First-principles data

Within SevenNet-0 (machine-learned potential), LuZnSn (No. 46) (remark: doubtful: it relaxed to a cell whose proportions differ from the given one's by over 8%) is found to have a mean atomic volume of 22.2 Å^3/atom.
cubic SrCl₂ was studied in MACE-MPA-0 (machine-learned potential), where its isotropic shear modulus μ (Hill approximation) equals 13.51 GPa, its isotropic Young's modulus in the Voigt–Reuss–Hill (VRH) scheme equals 36.15 GPa, its C11 equals 71.71 GPa, its C12 equals 19.82 GPa, its C44 equals 8.46 GPa and its VRH Poisson's ratio equals 0.338. Measurements on SrCl2 (Fm-3m) find a shear modulus of 16.1 GPa (fluorite), a C11 of 70.2 GPa (195 K, ultrasonic pulse echo), a C12 of 16 GPa (fluorite, single crystal, 300 K, ultrasonic), a C44 of 9.45 GPa (fluorite, single crystal, 300 K, ultrasonic) and a Poisson's ratio of 0.313 (fluorite, 300 K, Hill average of single-crystal constants, pulse ultrasonic elastic constants).
Na₂Ti₇Cr₂O₁₉ (No. 12) was studied in PBE+U, where its maximum spin magnetic moment on a single atom equals 2.210 μB.
Within PBE, HfNb₅N₆ (No. 187) (on the lattice of HfZr5N6) is found to have a theoretical bandgap energy of 0.00 eV.
Within SevenNet-0 (machine-learned potential), Hf2GeSiO8 (I-4) is found to have an isotropic shear modulus μ (Hill approximation) of 91.14 GPa, an isotropic Young's modulus in the Voigt–Reuss–Hill (VRH) scheme of 241.1 GPa, a C11 of 398.5 GPa, a C12 of 182.1 GPa, a C13 of 142.5 GPa and a C33 of 325.2 GPa.
Within PBE+U, Cs₂Ni₃HfF₁₂ (No. 166) is found to have an a-axis lattice constant of 7.439 Å and a c-axis length of 19.12 Å.
A two-dimensional (2D) nanosheet of ordered WSe₁.₅Te₀.₅ (+2.25% uniaxial strain in its plane, at right angles to a shortest lattice vector) was studied in PBE0@PBE, where its theoretical bandgap energy equals 2.40 eV.
ordered Cd₀.₅Zn₀.₅Se₀.₇₅Te₀.₂₅ (No. 25) (+3.6% shear strain between [001] and [010]) was studied in PBE, where its elastic strain energy equals 2.857 meV/atom and its shearing stress equals 0.912 GPa.